In2Ga2AlAs5 [Imm2], (100) surface, 8.2 Å film by DFT-PBEsol → valence band maximum below the vacuum level 4.94 eV
rhombohedral chromium(III) chloride [R-3], two-dimensional crystal, 1 layer by optB88-vdW → valence band maximum below the vacuum level 6.84 eV
chalcopyrite silver gallium sulfide [I-42d], (110) facet, 6.0 Å film by DFT (LDA) → valence band maximum below the vacuum level 6.26 eV
GaInSeTe [Cm], two-dimensional crystal, 3 layers by HSE06@PBE (remark: doubtful) → valence band maximum below the vacuum level 5.48 eV
BaS2Sn [P21/c], (010) facet, 12.1 Å film by HSE06@PBE → valence band maximum below the vacuum level 4.29 eV
CdTe2Zn [P3m1], (11-20) facet, 6.6 Å film by HSE06@PBE → valence band maximum below the vacuum level 5.93 eV
AlGa2NP2 [P3m1], (11-20) facet, 5.5 Å film by WC → valence band maximum below the vacuum level 5.18 eV
InGaAlP3 [P3m1], (11-20) surface, 8.0 Å film by LAK → valence band maximum below the vacuum level 5.86 eV
3R-molybdenum diselenide, two-dimensional crystal, 4 layers by SCAN (remark: doubtful) → valence band maximum below the vacuum level 5.29 eV
α-gallium oxide [R-3c], (0001) facet, 9.1 Å film by DFT-PBE → valence band maximum below the vacuum level 6.83 eV
AgI6LiRe [R3], two-dimensional crystal, 1 layer by HSE06@PBE → valence band maximum below the vacuum level 6.38 eV
rocksalt lead telluride, (001) facet, 9.8 Å film by r2SCAN+rVV10 → valence band maximum below the vacuum level 4.78 eV [experiment: PbTe (Fm-3m): ionisation energy = 5 eV (photoemission threshold)]
beta-zirconium nitride iodide, two-dimensional crystal, 2 layers by PBE+D3(BJ) → valence band maximum below the vacuum level 5.07 eV
MoS3SeW [Cm], two-dimensional crystal, 2 layers by PBE+D3(BJ) (remark: doubtful) → valence band maximum below the vacuum level 4.77 eV
O5TaV [P21/m], (010) facet, 7.5 Å film by DFT-PBE → valence band maximum below the vacuum level 6.67 eV
AsGaInSb [R3m], (11-20) facet, 8.8 Å film by DFT (LDA) → valence band maximum below the vacuum level 4.85 eV
Al3PN2 [Cmc21], (110) surface, 10.1 Å film by PBE+D3(BJ) → valence band maximum below the vacuum level 5.79 eV
GeSeSn2Te2 [P3m1], (11-20) facet, 6.5 Å film by DFT-PBE → valence band maximum below the vacuum level 4.71 eV
tantalum pentoxide [Cmmm], (010) facet, 19.7 Å film by DFT-r2SCAN → valence band maximum below the vacuum level 5.87 eV
CdO2Pd [Pmna], (110) facet, 5.3 Å film by DFT-r2SCAN → valence band maximum below the vacuum level 5.28 eV
Al3GaIn2Se6, two-dimensional crystal by optB86b-vdW (remark: doubtful) → valence band maximum below the vacuum level 5.87 eV
indium monosulfide [C2/m], two-dimensional crystal, 5 layers by PBE+D3(BJ) → valence band maximum below the vacuum level 5.59 eV
magnesium metastannate, (0001) thin film, about 10 Å thick, with Cd for the outermost Mg by revPBE+D3 → valence band maximum below the vacuum level 5.61 eV
antimonselite (antimony selenide), two-dimensional crystal, 2 layers by HSE06@PBE → valence band maximum below the vacuum level 5.32 eV [experiment: Sb2Se3 (orthorhombic, Pbnm setting, Pnma): ionisation energy = 5.13 eV ((100) face, XPS valence band edge and secondary electron cut-off)]